{"compound": "UCu₂P₂", "space_group": "P-3m1", "method": "PET-OMat-S (machine-learned potential)", "V/N [Å^3/atom]": 17}
{"compound": "YNiSiN", "space_group": "P4/nmm", "method": "MACE-MPA-0 (machine-learned potential)", "V/N [Å^3/atom]": 14}
{"compound": "Ba₂Ge₆Te₇Se", "space_group": "Cm", "method": "PET-OMat-S (machine-learned potential)", "V/N [Å^3/atom]": 33}
{"compound": "RbCaCl3", "space_group": "P4/mbm", "method": "PET-OMat-S (machine-learned potential)", "V/N [Å^3/atom]": 31}
{"compound": "MgTiO₃", "space_group": "P-1", "method": "r2SCAN", "V/N [Å^3/atom]": 14, "lab value": "MgTiO3 (R-3): volume 10.25 Å³/atom (diffraction)"}
{"compound": "HfTa₃Sb₄", "space_group": "R3", "method": "mBEEF", "V/N [Å^3/atom]": 20}
{"compound": "Sc₄Pb₅Ge₃", "space_group": "Cm", "method": "HSE06", "V/N [Å^3/atom]": 23}
{"compound": "SrMoO₃", "space_group": "Imma", "method": "r2SCAN", "V/N [Å^3/atom]": 13}
{"compound": "Ni5Co3Cu3", "space_group": "Cm", "method": "PBEsol", "V/N [Å^3/atom]": 11}
{"compound": "CoIn2", "space_group": "I4/mcm", "method": "PBEsol", "V/N [Å^3/atom]": 18, "lab value": "CoIn2 (Fddd): volume 18.46 Å³/atom (diffraction)"}
{"compound": "InO", "space_group": "I4/mmm", "method": "PBEsol", "V/N [Å^3/atom]": 18}
{"compound": "Co₂Pt₂Ni₇", "space_group": "C2/m", "method": "EAM (force field)", "V/N [Å^3/atom]": 11}